Calculated properties

PBEsol predicts that SbGaO3 (space group Cm, No. 8) (remark: doubtful) has a hole mass (harmonic mean over directions) of 1.321 m_e. r2SCAN gives Pb3MgS4 (space group P4/mmm, No. 123) a hole mass (harmonic mean over directions) of 0.150 m_e. r2SCAN gives W2AlInS8 (space group Cm, No. 8) a hole mass (harmonic mean over directions) of 0.464 m_e and a median energy of the optical transitions of 2.338 eV. PBEsol predicts that PbGe4O9 (space group C2) (+3.6% uniaxial strain along [100], other dimensions held) (remark: doubtful) has a hole mass (harmonic mean over directions) of 2.752 m_e. PBEsol gives NaGaCr2O8 (space group C2/m, No. 12) (biaxially strained by +2.4% in the (100) plane) (remark: doubtful) a hole mass (harmonic mean over directions) of 2.222 m_e. r2SCAN+D3(BJ) predicts that C6H6AlIO2 (space group P-1, No. 2) (at 1 GPa) (remark: doubtful) has a hole mass (harmonic mean over directions) of 2.285 m_e. rev-vdW-DF2 gives GeH3Cl (space group Cmc21, No. 36) (at 4 GPa) (remark: doubtful) a hole mass (harmonic mean over directions) of 0.952 m_e. GFN1-xTB (tight binding) predicts that karrooite (MgTi2O5) (space group Cmcm, No. 63) (sheared by +5.4% between the [010] and [100] axes) has a hole mass (harmonic mean over directions) of 0.762 m_e, an energy relative to the unstrained cell of 5.826 meV/atom and a shear stress of 3.480 GPa. rMS-RPBEl predicts that Mg2Cd6S5Se3 (space group P3m1) has a hole mass (harmonic mean over directions) of 0.448 m_e. PBEsol+D3 gives wurtzite AlAs (space group P63mc) (+2% uniaxial strain along [0001]) a hole mass (harmonic mean over directions) of 0.276 m_e, an energy relative to the unstrained cell of 3.992 meV/atom and a uniaxial stress, positive in tension of 2.774 GPa. In the lab, unstrained Cu2O (cuprite, Pn-3m) shows a hole mass of 0.58 m_e. BEEF-vdW predicts that Cu2O (space group Pn-3m, No. 224) (sheared by +6.75% between the [110] and [001] axes) has a hole mass (harmonic mean over directions) of 0.577 m_e, an energy relative to the unstrained cell of 1.985 meV/atom and a shear stress of 0.716 GPa. r2SCAN predicts that Pb3GeTeSSe2 (space group C2/m, No. 12) (remark: doubtful) has a hole mass (harmonic mean over directions) of 0.135 m_e. PBEsol predicts that Cs2CuAuCl2Br4 (space group I4/mmm) (-2% uniaxial strain along [100]) (remark: doubtful) has a hole mass (harmonic mean over directions) of 0.284 m_e. LDA gives C5H4N2O3Se2 (space group P-1) (remark: doubtful) a hole mass (harmonic mean over directions) of 2.456 m_e. LAK predicts that K4Au2PBi (space group Amm2) (+1% uniaxial strain along [100]) (remark: doubtful) has a hole mass (harmonic mean over directions) of 1.252 m_e. AM05 gives K4Pt2Te3Se (space group Cm, No. 8) (biaxially strained by +1.6% in the (100) plane) a hole mass (harmonic mean over directions) of 1.478 m_e.